Calculated properties

Q: What does r²SCAN give for the V_Pd^{×} defect in Sc4PdPt2 (R-3m)?
A: The ΔM_tot per vacancy is 0.00 μB.

Q: What does r²SCAN give for Co8Al16B (R3m) (spin polarization neglected)?
A: The formation energy from the elements is -0.28 eV per atom.

Q: What does HSEsol give for ordered Sn0.5Ge0.25Si0.25 (I-42d)?
A: The formation energy from the elements is 0.09 eV per atom.

Task: estimate the the study of a defect (r2SCAN, against HSE06's band edges) result for the Co_i defect in Zn3Mo2O9 (P2_1/m).
Answer: mid-gap defect formation energy in the most favourable chemical-potential limit 1.26 eV and energy to form the interstitial from its elemental reservoir at a mid-gap Fermi level 0.89 eV

Q: What does r²SCAN give for ordered Hf0.5Ti0.5C (R-3m)?
A: The shear modulus G is 189 GPa and the modulus of elasticity in tension is 452 GPa.

Q: What does HSE06, as a correction to r2SCAN give for the wolframite InTaO4(010) surface (P2/c) (against: water)?
A: The HSE06 ionization potential is 7.98 eV and the HSE06 electron affinity is 2.66 eV.

Q: What does r²SCAN give for Gd4SiTe3 (I4/mmm)?
A: The shear modulus G is 37 GPa and the modulus of elasticity in tension is 92 GPa.

Q: What does r2SCAN+rVV10 give for TiRh2Cu (P4/mmm)?
A: The formation energy from the elements is -0.58 eV per atom.

Task: estimate the r²SCAN result for the Rh3SnBi2(310) surface (Cmcm).
Answer: electron work function 4.40 eV

Q: What does r²SCAN give for the zircon-type ScPO4(100) surface?
A: The γ_surf is 0.75 J m-2.

Task: estimate the r²SCAN result for Sr3TlN (C2/m).
Answer: maximum on-site magnetic moment 0.37 μB, volume magnetization μ0M 0.00 T, spin polarization ratio at the Fermi energy (absolute value) 0.00 % and min(E_non-FM) − EFM -58 meV per magnetic atom

Task: estimate the r2SCAN+rVV10 result for the V_S^{×} defect in spinel ZnSc2S4.
Answer: ΔM_tot per vacancy 0.00 μB

Q: What does r2SCAN+rVV10 give for Tl4Nb4O13 (Pmma)?
A: The volume is 14.1 Å³/atom.

Task: estimate the r²SCAN result for Hf2S3 (C2/m).
Answer: bulk modulus B0 91 GPa

Q: What does r2SCAN+rVV10 give for the Na2Pb2S3(110) surface (C2/m)?
A: The γ_surf is 0.33 J m-2.

Task: estimate the the study of doping limits (r2SCAN, against HSE06's band edges) result for Na4P2S6 (C2/m).
Answer: n-type doping limit (E_CBM − EF) 1.00 eV, VBM-referenced Fermi energy at the hole-doping limit 0.82 eV and max(n-type doping limit below CBM, p-type doping limit above VBM) 1.00 eV

Task: estimate the r2SCAN+rVV10 result for Sr3Sc2O6 (R-3c).
Answer: volume 14.1 Å³/atom

Q: What does the study of adsorption in HSE06 (starting from r2SCAN's structures) give for the ScTaN2(10-10) surface (P6_3/mmc)?
A: The HSE06-calculated oxygen adsorption energy ΔE_O is -2.656 eV.

Task: estimate the r2SCAN+rVV10 result for BaYCuTe3 (Cmcm).
Answer: shear modulus G 21 GPa and modulus of elasticity in tension 55 GPa

Q: What does r²SCAN give for the Ra5ScO6(11-1) surface (C2/m) (remark: on (11−1), next to O and Ra)?
A: The r²SCAN barrier height Eb for dissociative chemisorption of gaseous H2 is 0.248 eV and the r²SCAN co-adsorption energy of adjacent H2 fragments is -0.08 eV.

Q: What does r2SCAN+D4 give for Bi3SbTe6 (R-3m)?
A: The bulk modulus B0 is 27 GPa.

Q: What does evGW0 from r2SCAN give for K4Ge2Si3O12 (R-3c)?
A: The lowest direct quasiparticle bandgap at the evGW₀ level is 6.42 eV.

Q: What does r²SCAN give for the Ni3InN(100) surface (Pm-3m)?
A: The r2SCAN molecular adsorption energy of NH3 is -0.46 eV.

Task: estimate the DD-RSH-CAM with spin-orbit coupling result for Ba2HfO4 (I4/mmm).
Answer: theoretical bandgap energy 6.08 eV

In the lab, BaMn(CO3)F2 (P63/m) shows a volume of 12.95 Å³/atom (diffraction).
Q: What does r2SCAN+U give for BaMn(CO3)F2 (P6_3/m)?
A: The volume is 12.9 Å³/atom.

Q: What does r2SCAN+rVV10 give for the SbF5(110) surface (C2/c)?
A: The γ_surf is 0.14 J m-2.

Q: What does r²SCAN give for the Ni7B3(10-10) surface (P6_3mc) (spin polarization neglected)?
A: The electron work function is 4.88 eV.

Q: What does BEEF-vdW, on RPBE's structures give for the Ru5Ir3(001) surface (Pmm2)?
A: The BEEF-vdW hydrogen adsorption energy E_ads is -0.36 eV, the BEEF-vdW sulfur adsorption energy E_ads is -2.24 eV and the ΔE_H* − ΔE_S* from BEEF-vdW is 1.88 eV.

Task: estimate the r²SCAN result for the Sc5O7(20-3) surface (C2/m).
Answer: γ_surf 1.13 J m-2

Q: What does r²SCAN give for SrRh2Al3 (Cmcm)?
A: The shear modulus G is 46 GPa and the modulus of elasticity in tension is 120 GPa.

Q: What does r2SCAN+U give for the delafossite CuFeO2(01-12) surface?
A: The γ_surf is 0.77 J m-2.

Q: What does r²SCAN give for GdLuO3 (Pnma)?
A: The volume is 13.7 Å³/atom.